DFT results

Experiment gives LiNO2 (phase not stated) a formation enthalpy of -372.4 kJ/mol, or -0.9649 eV/atom (298 K). According to MACE-MPA-0 (machine-learned potential), LiNO₂ (space group No. 44) has an E_form of -1.1 eV atom⁻¹.
At the r2SCAN+rVV10 level, In2BaCl2Br2 (space group C2/m) shows an E_form of -1.7 eV atom⁻¹.
At the vdW-DF level, Na2AuCuTe2 (space group P-6m2) (remark: doubtful: it includes the strain energy of another functional's geometry) shows an E_form of -0.5 eV atom⁻¹.
According to RPA@PBEsol, Heusler MnPd₂Sn (remark: doubtful: it includes the strain energy of another functional's geometry) has an E_form of -0.6 eV atom⁻¹.
At the N12 level, ordered GaP₀.₈Sb₀.₂ (space group No. 8) shows an E_form of -0.3 eV atom⁻¹.
Experiment gives CsICl2 (R-3m) a formation enthalpy of -511 kJ/mol (powder, reaction calorimetry with aqueous silver nitrate). At the SCAN+rVV10 level, CsICl2 (space group P63/mmc) shows an E_form of -1.4 eV atom⁻¹.
At the r2SCAN+D3(BJ)-ATM level, the lutetium zinc indium oxide LuZn₃InO₆ (space group No. 160) (remark: doubtful: it includes the strain energy of another functional's geometry) shows an E_form of -2.1 eV atom⁻¹.
According to PET-OMat-S (machine-learned potential), ordered Ga₀.₄Al₀.₂In₀.₄N (space group No. 160) has an E_form of -0.4 eV atom⁻¹.
At the DFT (LDA) level, CsScSe2 (space group R-3m) (remark: doubtful: it includes the strain energy of another functional's geometry) shows an E_form of -1.6 eV atom⁻¹.
According to rVV10, Re₃S₅Te (space group No. 8) has an E_form of -0.3 eV atom⁻¹.
At the r2SCAN+D3(BJ) level, the bismuth gallium tungsten oxide BiGaWO₆ (space group No. 149) shows an E_form of -2.0 eV atom⁻¹.
According to DFT (PBEsol), Zr3HfAl8 (space group P3m1) has an E_form of -0.5 eV atom⁻¹.
According to DFT (PBEsol), intermetallic TiTaCu₂ (space group No. 10) has an E_form of 0.2 eV atom⁻¹.
According to DFT (LDA), the rubidium gold indium bromide Rb₂AuInBr₄ (space group No. 10) (remark: doubtful: it includes the strain energy of another functional's geometry) has an E_form of -1.1 eV atom⁻¹.
At the hybrid DFT (HSE06) level, TaPt2 (space group I4/mmm) shows an E_form of -0.9 eV atom⁻¹.
At the PET-MAD-S 1.6 (machine-learned potential) level, the titanium vanadium molybdenum carbide Ti₂VMoC₄ (space group No. 10) shows an E_form of -0.7 eV atom⁻¹.
When SrO2 (I4/mmm) is measured, the formation enthalpy is -633.6 kJ/mol (298 K, Kubaschewski thermochemical tables). According to RPA@r2SCAN, the strontium oxide SrO₂ (space group No. 63) (remark: doubtful: it includes the strain energy of another functional's geometry) has an E_form of -2.1 eV atom⁻¹.
At the BEEF-vdW level, Fr2Ga2Bi2O (space group C2/m) shows an E_form of -0.6 eV atom⁻¹.
According to optB88-vdW, the titanium tantalum molybdenum carbide Ti₂TaMoC₄ (space group No. 10) has an E_form of -0.7 eV atom⁻¹.
According to vdW-DF3-opt2, intermetallic LaAgZnIn (space group No. 216) has an E_form of -0.4 eV atom⁻¹.
At the DFT (r2SCAN) level, intermetallic Ca₂Li₃Ga (space group No. 8) shows an E_form of -0.2 eV atom⁻¹.
According to DFT (PBEsol), BeCdPbS₄Zn (space group No. 82) has an E_form of -0.7 eV atom⁻¹.
According to DFT (r2SCAN), the niobium molybdenum oxide Nb₂MoO₈ (space group No. 35) has an E_form of -2.6 eV atom⁻¹.
According to MACE-MPA-0 (machine-learned potential), Al₄As₃In₂N₃ (space group No. 156) has an E_form of -0.3 eV atom⁻¹.
At the PET-MAD-S 1.6 (machine-learned potential) level, intermetallic SrMgAu₅ (space group No. 119) shows an E_form of -0.6 eV atom⁻¹.
At the r2SCAN+rVV10 level, AlBrS (space group No. 156) shows an E_form of -1.4 eV atom⁻¹.
According to DFT (PBEsol), the potassium yttrium iron oxide KY₂FeO₆ (space group No. 148) has an E_form of -2.4 eV atom⁻¹.
According to rev-vdW-DF2, the lanthanum scandium oxide La₄Sc₂O₉ (space group No. 156) (remark: doubtful: it includes the strain energy of another functional's geometry) has an E_form of -3.6 eV atom⁻¹.
At the DFT (r2SCAN) level, B₂In₂P₃Sb (space group No. 160) shows an E_form of 0.0 eV atom⁻¹.
According to DFT (LDA), the titanium tin platinum sulfide TiSnPtS₆ (space group No. 156) (remark: doubtful: it includes the strain energy of another functional's geometry) has an E_form of -0.8 eV atom⁻¹.
At the DFT (PBEsol) level, NaAgCdGeO4 (space group I-4) shows an E_form of -1.2 eV atom⁻¹.
At the mBEEF level, CdAlSbTe (space group R3m) shows an E_form of -0.4 eV atom⁻¹.